First-principles data

compound	symmetry	system	experiment	functional	remark	top optical phonon [cm-1]
Mg2AsN3	Cmc21	-	-	PET-MAD-S 1.6 (machine-learned potential)	without LO-TO splitting	841
BaCaMg2In2	P-3m1, trigonal	-	-	HSE06 hybrid DFT	without LO-TO splitting	231
RbBe2F5	C2, monoclinic	-	-	r2SCAN meta-GGA	without LO-TO splitting	970
AlNi	R-3m, rhombohedral	-	-	DFT (PBEsol)	without LO-TO splitting	355
In3B2As5	R3m	-	-	r2SCAN meta-GGA	without LO-TO splitting	640
In5PSb4	R3m, rhombohedral	-1.5% biaxial strain in the (0001) plane	-	MACE-MPA-0 (machine-learned potential)	without LO-TO splitting	281
Sr2SnO2SeS	Cm, monoclinic	-	-	DFT (PBEsol)	without LO-TO splitting	574
Sc3C2	P-3m1, trigonal	-	-	HSE06 hybrid DFT	without LO-TO splitting	630
GaAl3SbAs3	R3m, rhombohedral	-	-	DFT-LDA	without LO-TO splitting	369
CsIrTe2	P-3m1	-	-	r2SCAN meta-GGA	without LO-TO splitting	173
cesium hexafluoroosmate(V) (CsOsF6)	R-3, rhombohedral	+3% uniaxial strain along [1-100]	-	HSE06 hybrid DFT	without LO-TO splitting	691
CrB-type yttrium monosilicide	-	-4.5% uniaxial strain along [010]	-	CHGNet 0.3.0 (machine-learned potential)	without LO-TO splitting	283
ScHfSbO6	P312, trigonal	-	-	DFT (PBEsol)	without LO-TO splitting	666
2H-chromium disulfide	P63/mmc, hexagonal	-	-	r2SCAN+D3(BJ)	without LO-TO splitting	523
CaSi2	P6/mmm	on the lattice of BaSi2	unstrained CaSi2 (layered Zintl phase, R-3m): highest zone-centre phonon 415 cm⁻¹ (powder, Raman spectroscopy)	DFT (PBEsol)	without LO-TO splitting	433
La2PdCuGe2	P-6m2	at 3 GPa	-	HSE06 hybrid DFT	without LO-TO splitting	231
Sr2CrNbO6	C2/m, monoclinic	-	-	r2SCAN meta-GGA	not the ground state; without LO-TO splitting	829
LuTiGa	P4/nmm	-	-	DFT (PBEsol)	without LO-TO splitting	265
SrPdF6	Fm-3m, cubic	-	-	r2SCAN meta-GGA	without LO-TO splitting	620
PdAuZn10	C2/m, monoclinic	-	-	PET-OMat-S (machine-learned potential)	without LO-TO splitting	187
Ba2LaTaO6	R-3, rhombohedral	+2.4% biaxial strain in the (10-10) plane, other dimensions held	-	DFT (PBEsol)	without LO-TO splitting	733
TeSe2	C2/m, monoclinic	+2% uniaxial strain along [001], other dimensions held	-	rVV10	without LO-TO splitting	173
Mo2GaC MAX phase	P63/mmc, hexagonal	+1% uniaxial strain along [1-100]	-	PET-OMat-S (machine-learned potential)	without LO-TO splitting	580
Mg2SnSiAs4	I-4, tetragonal	-	-	HSE06 hybrid DFT	without LO-TO splitting	388